intermetallic Ca2Zn3InGa4 (C222) | r2SCAN | lattice parameter a: 5.936 Å | lattice parameter b: 5.956 Å | c lattice constant: 11.19 Å
intermetallic Hf6MnZn5 (Immm) | PBEsol | lattice parameter a: 4.582 Å | lattice parameter b: 6.499 Å | c lattice constant: 13.66 Å
intermetallic Ti2TaZn6 (P6/mmm) | r2SCAN | lattice parameter a: 7.299 Å | c lattice constant: 2.912 Å
hafnium gold nitride HfAuN (Pmmn) | r2SCAN | lattice parameter a: 3.715 Å | lattice parameter b: 4.025 Å | c lattice constant: 6.403 Å | mass density: 13.51 g/cc | nearest-neighbor distance averaged over all atoms: 2.323 Å | shortest nearest-neighbor distance: 2.115 Å
SnHgAg2Se2Te2 (Fmm2), Bi_{Hg}, 1 out of 4 | r2SCAN | lattice parameter a: 9.059 Å | lattice parameter b: 9.036 Å | c lattice constant: 12.32 Å | average bond length at the dopant site (4 nearest neighbors): 2.941 Å | volume change per atom: 1.509 %
WRu3Ge4 (R3) | r2SCAN | lattice parameter a: 6.920 Å | c lattice constant: 8.435 Å
Cu2CoGeS4 (I-42m), Cd substituting for Cu, 1 in 8 | r2SCAN (remark: not the ground state) | lattice parameter a: 5.297 Å | c lattice constant: 10.59 Å | average bond length at the dopant site (4 nearest neighbors): 2.490 Å | volume change per atom: 2.363 %
G-phase Al12Mn, Fe_{Mn}, 1 out of 4 | r2SCAN | lattice parameter a: 7.411 Å | average bond length at the dopant site (12 nearest neighbors): 2.645 Å | volume change per atom: -0.142 %
lanthanum nickel antimonide La4Ni3Sb8 (P-4m2), Bi_{Sb} (site 3 of 4), x_Bi = 6.25% | r2SCAN | lattice parameter a: 4.433 Å | c lattice constant: 19.98 Å | average bond length at the dopant site (2 nearest neighbors): 2.580 Å | volume change per atom: 0.299 %
Ca2RuAg3O6 (C2/m), Cd substituting for Ag (3-fold site), 1 in 9 | r2SCAN (remark: not the ground state) | lattice parameter a: 5.742 Å | lattice parameter b: 10.00 Å | c lattice constant: 6.539 Å | average bond length at the dopant site (2 nearest neighbors): 2.042 Å | volume change per atom: 0.115 %
intermetallic Fe2Pd8Ag, film with its surfaces parallel to the (100) planes, around 13 Å in thickness, indices relative to the ordered structure's axes | PBEsol | lattice parameter a: 3.875 Å | lattice parameter b: 6.162 Å | nearest-neighbor distance averaged over all atoms: 2.576 Å | vertical distance between the top and bottom atoms: 11.98 Å
Cu2Sb-type MnAlGe (P4/nmm), Li substituting for Al, 1 in 8 | r2SCAN | lattice parameter a: 3.825 Å | c lattice constant: 6.023 Å | average bond length at the dopant site (9 nearest neighbors): 2.672 Å | volume change per atom: -1.064 %
rock-salt ScN (Fm-3m), Re_{Sc}, x_Re = 3.7% | PBEsol | lattice parameter a: 4.448 Å | average bond length at the dopant site (6 nearest neighbors): 2.153 Å | volume change per atom: -1.169 %
cesium iron bromide Cs3FeBr5 (I4/mcm), Cl_{Br} (next to 1 Fe), 1 out of 20 | HSE06 | lattice parameter a: 9.830 Å | c lattice constant: 15.33 Å | mean separation between the doped site and its nearest neighbour (NN): 2.289 Å | volume change per atom: -0.512 %
KScS2 (R-3m) | HSE06 | lattice parameter a: 3.824 Å | c lattice constant: 21.80 Å | mass density: 2.674 g/cc | nearest-neighbor distance averaged over all atoms: 2.745 Å | shortest nearest-neighbor distance: 2.612 Å; vs measured: a = 3.811, c = 21.719 Å (292 K, diffraction)
intermetallic SrLaAgIn, film with its surfaces parallel to the (110) planes, ≈8-Å-thick layer | PBEsol | lattice parameter a: 5.476 Å | lattice parameter b: 7.745 Å | nearest-neighbor distance averaged over all atoms: 3.221 Å | vertical distance between the top and bottom atoms: 5.963 Å
Ga6InP2As5 (Imm2) | r2SCAN | lattice parameter a: 4.000 Å | lattice parameter b: 4.007 Å | c lattice constant: 39.78 Å
NaTaN2 (I-42d) | r2SCAN | lattice parameter a: 5.333 Å | c lattice constant: 8.778 Å
intermetallic SrPtZn (P-62m) | r2SCAN | lattice parameter a: 7.333 Å | c lattice constant: 4.228 Å | mass density: 8.809 g/cc | nearest-neighbor distance averaged over all atoms: 2.864 Å | shortest nearest-neighbor distance: 2.709 Å
Sb6STe8 (Cm) | HSE06+D3 | lattice parameter a: 7.296 Å | lattice parameter b: 12.65 Å | c lattice constant: 10.51 Å | mass density: 6.272 g/cc | nearest-neighbor distance averaged over all atoms: 2.905 Å | angle between the a and c axes of the conventional cell: 103.2 °
hafnium niobium silicide Hf3Nb3Si2 (R-3) | r2SCAN | lattice parameter a: 7.413 Å | c lattice constant: 18.07 Å | mass density: 10.08 g/cc | nearest-neighbor distance averaged over all atoms: 2.628 Å | Si–neighbour distance averaged over the 12 closest atoms: 2.927 Å
CaIrO3-type MgSiO3, Hf_{Mg}, 1 out of 12 | HSE06 | lattice parameter a: 2.685 Å | lattice parameter b: 9.244 Å | c lattice constant: 6.667 Å | average bond length at the dopant site (8 nearest neighbors): 2.272 Å | volume change per atom: 2.276 %
intermetallic CaY3Ni8 (Cm) | r2SCAN | lattice parameter a: 8.722 Å | lattice parameter b: 5.035 Å | c lattice constant: 8.714 Å
In5AlP2As4 (P1) | r2SCAN | lattice parameter a: 4.216 Å | lattice parameter b: 8.435 Å | c lattice constant: 9.437 Å
kesterite Cu2ZnSnSe4 (I-4), Sc substituting for Sn, 1 in 5 | r2SCAN | lattice parameter a: 5.695 Å | c lattice constant: 11.37 Å | average bond length at the dopant site (4 nearest neighbors): 2.575 Å | volume change per atom: -0.242 %
Sc4AgIn2Ga (R-3m) | r2SCAN | lattice parameter a: 4.912 Å | c lattice constant: 24.06 Å | mass density: 5.817 g/cc | nearest-neighbor distance averaged over all atoms: 2.970 Å | shortest nearest-neighbor distance: 2.943 Å
scandium tin bismuth nitride Sc4SnBiN2 (P-6m2) | r2SCAN | lattice parameter a: 3.340 Å | c lattice constant: 14.35 Å
Zn3S2Se (I-4m2), Cd_{Zn} (next to 4 S), 1 out of 15 | r2SCAN | lattice parameter a: 3.900 Å | c lattice constant: 16.52 Å | average bond length at the dopant site (4 nearest neighbors): 2.521 Å | volume change per atom: 1.736 %
intermetallic Co3ZnGa2 (P4/mmm) | PBEsol | lattice parameter a: 2.836 Å | c lattice constant: 8.492 Å
HfTe4 (P4/mcc) | r2SCAN | lattice parameter a: 6.639 Å | c lattice constant: 7.347 Å | mass density: 7.064 g/cc | nearest-neighbor distance averaged over all atoms: 2.920 Å | Te–neighbour distance averaged over the 3 closest atoms: 2.959 Å
intermetallic MnFe2Pt2Ni5 (P4mm), Ga_{Ni} (site 5 of 5), x_Ga = 20% | PBEsol | lattice parameter a: 2.645 Å | c lattice constant: 17.32 Å | average bond length at the dopant site (12 nearest neighbors): 2.630 Å | volume change per atom: 1.963 %
intermetallic Ni5Al (Pmmn) | r2SCAN | lattice parameter a: 3.527 Å | lattice parameter b: 7.434 Å | c lattice constant: 4.947 Å | mass density: 8.205 g/cc | nearest-neighbor distance averaged over all atoms: 2.453 Å | shortest nearest-neighbor distance: 2.443 Å